GW (G0W0@PBE) predicts that BiNaSeTe (P3m1) has a calculated E_g^dir of 1.161 eV.
DFT-HSE06 predicts that B3 ZnO has a calculated E_g^dir of 2.301 eV. Experiment gives it a band gap of 3.27 eV (zinc blende).
DFT (LDA) predicts that zinc-blende MgS has a calculated E_g^dir of 3.387 eV.
DFT-PBEsol predicts that SnHfPb₂O₆ (P4/mmm) (under 15 GPa) has a calculated E_g^dir of 2.480 eV.
RPBE predicts that AlP (F4̄3m) (at the lattice parameters of AlAs) has a calculated E_g^dir of 2.215 eV. In the lab, unstrained AlP (F-43m) shows a smallest direct gap of 3.62 eV (experimental value from Madelung's handbook).
GW (G0W0@PBE) predicts that PbGeSSe (Pmc2₁) ((010) biaxial strain, ε = -1.5%) has a calculated E_g^dir of 1.166 eV.
DFT-PBE predicts that GaCu₂ScO₄ (C2/m) (at the lattice parameters of ScCu₂InO₄) has a calculated E_g^dir of 0.967 eV.
DFT-HSE06 predicts that RbLiTaNbO6 (R3) (on the lattice of KLiTaNbO6) has a calculated E_g^dir of 3.997 eV.